DFT results

r²SCAN run on (110) zincblende ZnSe surface (F-43m, cubic), 10.0 Å thin film finished: electron affinity (EA) = 3.63 eV; vs experiment: electron affinity 4.12 eV ((110) face, photoemission ionisation energy minus band gap)